Formula & Symmetry & Case & Theory & Remark & Result & expt. \\
\hline
Ba2YInAg2S2Se4 & C2/m & +0.75% uniaxial strain along [100] & MACE-MPA-0 (machine-learned potential) & - & volume 26.5 Å³ per atom & - \\
Pd3Ag6Sn2Bi & P3m1 & - & HSE06 & - & energy of formation -0.21 eV per atom & - \\
Y4BiS3 & I4/mmm & - & HSEsol & - & lowest optical phonon at the zone centre (negative if imaginary) 56.73 cm⁻¹ & - \\
trigonal In4Ga2Se5S & P3m1 & - & PET-MAD-S 1.6+D3(BJ) (machine-learned potential) & - & shear modulus (Hill average) 17.25 GPa; Young's modulus (Hill average) 43.70 GPa; elastic constant C11 78.80 GPa; elastic constant C12 24.17 GPa; elastic constant C13 12.56 GPa; elastic constant C33 41.68 GPa & - \\
InHgGaF6 & P312 & - & PBEsol & - & computed band gap 1.16 eV & - \\
monoclinic La4N2O3 & C2/m & (001) in-plane biaxial strain of +0.8% & SevenNet-l3i5 (machine-learned potential) & - & volume 19.4 Å³ per atom & - \\
AlB2-type NbB2 & - & - & MACE-MPA-0 (machine-learned potential) & without LO-TO splitting & top optical phonon 758 cm⁻¹ & - \\
tetragonal LaAu2Hg2 & I4/mmm & - & r2SCAN & - & energy of formation -0.51 eV per atom & - \\
cubic BePb3S4 & P-43m & lattice parameters set to BeCd3S4 values & vdW-DF2 & - & density of states within about 0.2 eV of the Fermi level 0.163 states/eV per atom & - \\
rhombohedral CuAu2Sn4 & R-3m & - & LDA & - & density of states within about 0.2 eV of the Fermi level 0.405 states/eV per atom & - \\
L12 TiCo3 & Pm-3m & +0.8% uniaxial strain along [111] & PBEsol & - & mean Fermi velocity 2.405 10⁵ m/s; largest spin moment on one atom 1.115 μB; energy relative to the unstrained cell 0.694 meV/atom; uniaxial stress, positive in tension 2.662 GPa & - \\
Mg6S5Se & C2/m & - & HSE06+BSE & - & refractive index at 589 nm with excitons 2.606 & - \\
tetragonal Sc2MnAgC & P4/mmm & - & r2SCAN & not the ground state & net moment 0.61 μB per atom & - \\
alpha-Mg2C3 & - & - & AM05 & - & mean electron mass 0.46 electron masses & - \\
Bi2O2Se & I4/mmm & - & MS0 & - & volume 18.6 Å³ per atom & volume = 18.49 Å³/atom (diffraction) \\
Cd3PbTe4 & P-43m & - & PBEsol & - & lattice constant a 6.682 Å; density 5.872 g/cm³; mean distance to the nearest neighbour 2.867 Å & - \\
rhombohedral In2S3 & R-3m & - & HSE06+D3 & - & computed smallest direct gap 1.870 eV; median energy of the optical transitions 6.256 eV & In2S3 (β, I41/amd): smallest direct gap = 2.03 eV (300 K, optical) \\
monoclinic ordered Al0.6In0.4As0.4Sb0.6 & Cm & - & r2SCAN & - & mean electron mass 0.08 electron masses & - \\
orthorhombic Al4NP2As & Pmm2 & - & AM05 & doubtful & hole mass (harmonic mean over directions) 0.374 m_e & - \\
Nb4CN3 & Cmmm & - & RPA@r2SCAN & - & energy of formation -0.96 eV per atom & - \\
hexagonal YZr8 & P6/mmm & - & LDA & - & density of states within about 0.2 eV of the Fermi level 0.837 states/eV per atom & - \\
trigonal Hg5BeS3Se3 & P3m1 & - & r2SCAN & - & volume 25.8 Å³ per atom & - \\
trigonal Ca3Sc3Sn2TaO14 & P321 & under an applied pressure of 6 GPa & PBEsol & - & hole mass (harmonic mean over directions) 1.659 m_e & - \\
Al6NP4As & P3m1 & at 4 GPa & r2SCAN & - & onset of strong absorption (10 per μm) 3.798 eV; reflectance at 589 nm 24.81 %; refractive index at 589 nm 2.983; extinction coefficient at 589 nm 0.071; refractive index at 193 nm 1.943; extinction coefficient at 193 nm 2.779 & - \\